First-principles data

According to PET-MAD-S 1.6+D3(BJ) (machine-learned potential), In3Ru [P4_2/mnm, #136] (+1.5% biaxial strain in the (110) plane) has an E_strained − E_unstrained of 5.699 meV per atom and an avg. in-plane stress (+ = tension) of 2.735 GPa.
According to SevenNet-0 (machine-learned potential), GaCoNb [P-62m, #189] (remark: doubtful: it relaxed to a cell whose proportions differ from the given one's by over 8%) has a heat of formation of -0.34 eV per atom.
According to GW (G0W0@HSE06), Pb3ZnSSe3 [Amm2] (at 0.5 GPa) has a computed min. direct gap of 0.994 eV.
At the LAK level, barium metatitanate [P3m1, #156] shows a volume of 14.2 A^3/atom. Measurements on BaTiO3 (R3m) find a volume of 12.84 Å³/atom (diffraction).
According to BLYP, SnPb3Se2Te2 [P4/mmm, #123] has a heat of formation of -0.51 eV per atom.
At the HSE06+D3(BJ) level, VS2H [R3m, #160] (on the lattice of NbS2H) shows a bulk modulus K of 33 GPa.
At the r2SCAN level, BiSn2Pd8 [C2/m, #12] shows an a of 14.80 Å, a b of 4.087 Å, a lattice constant c of 6.487 Å, a mass per unit volume of 11.53 g/cm3, an avg. NN distance rNN of 2.687 Å and a ∠(a, c) of the conventional cell of 107.8 °.
At the r2SCAN level, MoNbBa2O6 [Fm-3m, #225] (at 10 GPa) (remark: not the ground state) shows a magnetic moment of 0.18 Bohr magnetons per atom.
According to HSE06, Ga4ScY3O12 [Pm, #6] has a mean distance between the gallium site and the 6 closest atoms of 1.987 Å.
At the GFN1-xTB (tight binding) level, Ge5Si8C [R3m] (-1% biaxial strain in the (0001) plane) shows a density of states N(E) averaged over approximately EF ± 0.4 eV of 0.092 states/eV per atom, an E_strained − E_unstrained of 2.630 meV per atom and an avg. in-plane stress (+ = tension) of -1.966 GPa.
At the MACE-MPA-0 (machine-learned potential) level, TaK3SeTe3 [R3m, #160] (-0.5% uniaxial strain along [0001]) shows an E_strained − E_unstrained of 0.065 meV per atom and a σ_uniaxial (tensile > 0) of -0.109 GPa.
At the SevenNet-0 (machine-learned potential) level, Sn3Ni8 [C2/m, #12] shows a Hill shear modulus of 33.40 GPa, a modulus of elasticity (Hill average) of 93.59 GPa, a VRH Poisson's ratio of 0.401, a longitudinal acoustic velocity (polycrystalline average) of 4.631 km/s, a polycrystalline transverse sound velocity of 1.882 km/s and a Debye temperature ΘD from the average sound velocity of 268.3 K.
According to r2SCAN, LaTeSe2O [P4/nmm, #129] (+1.5% biaxial strain in the (001) plane) has a density of states N(E) averaged over approximately EF ± 0.2 eV of 0.164 states/eV per atom and an avg. in-plane stress (+ = tension) of 2.452 GPa.
According to r2SCAN, Mg2HfBiO6 [R3] (+1.2% biaxial strain in the (0001) plane) has a volume of 12.1 A^3/atom.
According to r2SCAN+D3(BJ), C4H5IN2O [P-1, #2] (-1.5% biaxial strain in the (010) plane) has a direction-averaged hole mass mh (harmonic mean) of 3.159 m_0, an E_strained − E_unstrained of 0.463 meV per atom and an avg. in-plane stress (+ = tension) of -0.434 GPa.
At the MACE-MPA-0+D3(BJ) (machine-learned potential) level, Al3InS4 [P6_3mc, #186] shows a Hill shear modulus of 16.26 GPa, a modulus of elasticity (Hill average) of 41.17 GPa, an elastic stiffness c11 of 83.52 GPa, an elastic stiffness c12 of 30.10 GPa, an elastic stiffness c13 of 11.35 GPa and an elastic stiffness c33 of 30.93 GPa.
At the optB88-vdW level, In4BP2Sb3 [C2, #5] (remark: doubtful: it includes the strain energy of another functional's geometry) shows a heat of formation of 0.34 eV per atom.
At the v2-sregTM level, Sc2Sr2O5 [P4/mmm, #123] (on the lattice of Sr2Lu2O5) shows a computed energy band gap of 1.89 eV.
At the LDA level, MnPd5Sb [P4/mmm] shows a minimum optical phonon frequency ω_min at the Γ point (imaginary modes negative) of 103.4 cm^-1.
At the EAM (force field) level, PdCoTi6 [I4/mmm, #139] shows a volume of 16.8 A^3/atom.
According to r2SCANh, C9H8BrNO2 [P-1, #2] has a computed min. direct gap of 2.863 eV.
According to mBEEF, Cr3TaS8 [R-3m, #166] (spins up-up-down) has a density of states N(E) averaged over approximately EF ± 0.4 eV of 0.588 states/eV per atom, a spin polarisation of the electronic states near the Fermi level of 19.73 %, a max. atomic spin moment ms of 2.808 Bohr magnetons and a relative energy (ferromagnetic start = 0) of 83.75 meV per Cr atom.
At the r2SCAN level, Cr2Hf2C3 [R3m] (-1% biaxial strain in the (10-10) plane) shows a (10-10) out-of-plane strain of 0.854 %.
According to HSE06, Zn2Pb4Se3Te3 [C2/m, #12] has a computed min. direct gap of 1.215 eV.